As measured, KCuSe (P63/mmc) has a = 4.18, c = 9.54 Å (diffraction). According to DFT (r2SCAN), KCuSe (P63/mmc) has a lattice constant a of 4.158 Å, a lattice constant c of 9.654 Å, a density of 4.173 g/cm³ and a mean distance to the nearest neighbour of 2.735 Å. According to DFT (r2SCAN), YSc<sub>2</sub>Al<sub>2</sub>N<sub>5</sub> (#12) has a lattice constant a of 5.422 Å, a lattice constant b of 15.74 Å, a lattice constant c of 5.415 Å, a density of 4.610 g/cm³, a mean distance to the nearest neighbour of 2.135 Å and a β of the conventional cell of 109.2 °. According to DFT (r2SCAN), ordered Sn<sub>0.4</sub>Ge<sub>0.6</sub>Te (#166) has a lattice constant a of 4.326 Å, a lattice constant c of 53.27 Å, a density of 6.309 g/cm³ and a mean distance to the nearest neighbour of 3.051 Å. According to r²SCAN+rVV10, Ge<sub>8</sub>SiC<sub>7</sub> (#156) (-0.8% (0001) biaxial strain) has a lattice constant a of 2.899 Å, a lattice constant c of 29.52 Å, a density of 5.357 g/cm³, a mean distance to the nearest neighbour of 1.889 Å, a shortest distance from C to its first shell of neighbours of 1.579 Å and a longest distance from C to its first shell of neighbours of 1.980 Å. Experiment gives CaPb3 (Pm-3m) a = 4.901 Å (X-ray diffraction). According to DFT-PBEsol, CaPb<sub>3</sub> (#221) has a lattice constant a of 4.866 Å, a density of 9.534 g/cm³, a mean distance to the nearest neighbour of 3.441 Å, a shortest distance from Pb to its first shell of neighbours of 3.441 Å and a longest distance from Pb to its first shell of neighbours of 3.441 Å. At the DFT-PBEsol level, Pd3Co2In2 (C2/m) (+1.5% biaxial strain in the (100) plane) shows a lattice constant a of 8.329 Å, a lattice constant b of 4.137 Å, a lattice constant c of 6.202 Å, a density of 10.54 g/cm³, a mean distance to the nearest neighbour of 2.549 Å and a shortest distance from Pd to its first shell of neighbours of 2.686 Å. At the r²SCAN+D3(BJ) level, C<sub>6</sub>H<sub>16</sub>Al<sub>2</sub>Cl<sub>4</sub>N<sub>2</sub> (#2) shows a lattice constant a of 6.702 Å, a lattice constant b of 7.271 Å, a lattice constant c of 8.035 Å, a density of 1.544 g/cm³, a mean distance to the nearest neighbour of 1.310 Å and a shortest distance from Cl to its first shell of neighbours of 2.117 Å. At the DFT (r2SCAN) level, MoSiC<sub>2</sub> (#115) (P = 2.5 GPa) shows a lattice constant a of 3.117 Å, a lattice constant c of 4.783 Å, a density of 5.290 g/cm³, a mean distance to the nearest neighbour of 1.932 Å, a shortest distance from C to its first shell of neighbours of 1.897 Å and a longest distance from C to its first shell of neighbours of 2.036 Å. At the hybrid DFT (HSE06) level, Ba<sub>2</sub>MgAs<sub>2</sub> (#72) shows a lattice constant a of 7.163 Å, a lattice constant b of 13.43 Å, a lattice constant c of 6.640 Å, a density of 4.666 g/cm³ and a mean distance to the nearest neighbour of 2.948 Å. As measured, CsPbBr3 (Pm-3m) has a = 5.87 Å (diffraction). As measured, CsPbBr3 (orthorhombic, Pnma) has a density of 4.86 g/cm³. At the DFT-PBEsol level, cubic perovskite CsPbBr<sub>3</sub> shows a lattice constant a of 5.866 Å, a density of 4.770 g/cm³, a mean distance to the nearest neighbour of 3.176 Å, a shortest distance from Cs to its first shell of neighbours of 4.148 Å and a longest distance from Cs to its first shell of neighbours of 4.148 Å. According to DFT-PBEsol, Fe2Ni5Zn (I4/mmm) has a lattice constant a of 3.518 Å, a lattice constant c of 14.00 Å, a density of 9.021 g/cm³ and a mean distance to the nearest neighbour of 2.454 Å. According to DFT-PBEsol, MnFe<sub>2</sub>Ga<sub>3</sub> (#65) has a lattice constant a of 3.722 Å, a lattice constant b of 11.17 Å, a lattice constant c of 3.628 Å, a density of 8.271 g/cm³ and a mean distance to the nearest neighbour of 2.583 Å.